Calculated properties

- Ca4PtO6 in R-3c: DD-r²SCANH with spin-orbit coupling calculated band gap 5.01 eV
- CdSiF6 in R-3: G0W0 with spin-orbit coupling calculated band gap 9.97 eV
- NaLi3SiO4 in I4/m: DD-r²SCANH calculated band gap 8.82 eV
- Sr3AsN in Pm-3m: r2SCAN meta-GGA calculated band gap 0.80 eV
- SrCdO2 in Pnma: HSE06 hybrid DFT calculated band gap 2.02 eV
- Ga2AlN3 in Cmc21: HSE06 hybrid DFT calculated band gap 4.02 eV; vs expt.: Ga2AlN3 (alloy, P63mc): band gap = 4.09 eV (film, photoluminescence peak)
- Cs2AsTe3 in P21/c: G0W0 with spin-orbit coupling calculated band gap 1.74 eV
- BaZrN2 in P4/nmm: DD-RSH-CAM with spin-orbit coupling calculated band gap 2.31 eV; vs expt.: band gap = 1.97 eV (polycrystal, optical absorption edge)
- Y3Zr2N4 in P-3m1: r²SCAN+rVV10 calculated band gap 0.00 eV
- SrInP in Pnma: HSE06 hybrid DFT calculated band gap 0.24 eV
- Ho2MgTiO6 in P21/c: HSE06 hybrid DFT (remark: 4f levels left out) calculated band gap 5.07 eV
- CoSi3P3 in P21: evGW0 calculated band gap 1.66 eV; vs expt.: band gap = 1.46 eV (powder, diffuse reflectance)